r2SCAN meta-GGA predicts that BaPd2P2 in P4/mmm has a ΔE_f of -0.90 eV per atom.
Experimentally, Ru (P63/mmc) has a = 2.71 Å (surface lattice constant of (0001)) and a density of 12.2 g/cm³ (at STP). DFT (PBE) predicts that hcp Ru in P6_3/mmc has an a-axis length of 2.720 Å, a c-axis lattice parameter of 4.295 Å, a ρ of 12.20 g/cm³, an average nearest-neighbor distance of 2.660 Å, a minimum first-shell distance around Ru of 2.660 Å and a first-shell Ru bond distance (max.) of 2.720 Å.
PET-OMat-S (machine-learned potential) predicts that a freestanding sheet of HfSSe (remark: without LO-TO splitting) has a highest Γ-point phonon frequency of 300 cm^-1.
DFT (PBEsol) gives WMoRu5Ir in Amm2 a calculated band-gap energy of 0.00 eV.
DFT (PBE) gives lutetium scandium tantalum oxide (LuScTa2O8) in P2 (+2.25% uniaxial strain along [001]) (remark: doubtful) an electron band mass of 2.34 m0.
DFT (PBEsol) gives KCrF3 in Pm-3m (at 8 GPa) a calculated band-gap energy of 0.00 eV.
DFT-LDA gives Hf4CN3 in Cmmm (on the lattice of Ti4CN3) a DOS near E_F (about ±0.2 eV) of 0.203 states/eV per atom.
rev-vdW-DF2 gives CuNiSeTe in Pmm2 a ρ of 6.961 g/cm³, an average nearest-neighbor distance of 2.440 Å, an a-axis length of 3.703 Å, a lattice parameter b of 3.754 Å, a c-axis lattice parameter of 5.644 Å and an avg. NN distance at the Ni site (8 neighbors) of 2.561 Å.
Measurements on unstrained ZnIn2S4 (Fd-3m) find a volume of 21.21 Å³/atom (diffraction). DFT-LDA predicts that zinc indium sulfide (ZnIn2S4) in Fd-3m (-1.6% uniaxial strain along [111]) has an average volume per atom of 20.5 Å^3/atom.
PET-MAD-S 1.6 (machine-learned potential) gives silver indium silicide (Ag2In2Si) in Cm (at 16 GPa) an average volume per atom of 16.7 Å^3/atom.
DFT (PBEsol) gives PtPd3SiGe3 in Pm (+2% biaxial strain in the (001) plane) a DOS near E_F (about ±0.2 eV) of 0.264 states/eV per atom.
DFT (PBE) predicts that NbTa3O8 in C2/m (on the lattice of NbV3O8) (remark: doubtful: the average over energy may be far from the value at the Fermi level itself, and can even change the other way) has a DOS near E_F (about ±0.4 eV) of 0.420 states/eV per atom.
PW91 predicts that a sheet of PbSnGeTe4 (+1.6% biaxial strain in its plane) (remark: doubtful) has a work function of 5.21 eV.
revPBE+D3(BJ) gives theta-Al2O3 (+2% biaxial strain in the (001) plane, other dimensions held) an electron band mass of 0.37 m0.
DFT (PBE) gives niobium oxide (Nb2O5) in Pbam a relative total energy (I4/mmm phase taken as zero) of -71.21 meV atom⁻¹.
DFT (PBEsol) predicts that BaSrCdO3 in Imm2 has a hole effective mass m_h* harmonically averaged over directions of 1.338 m0.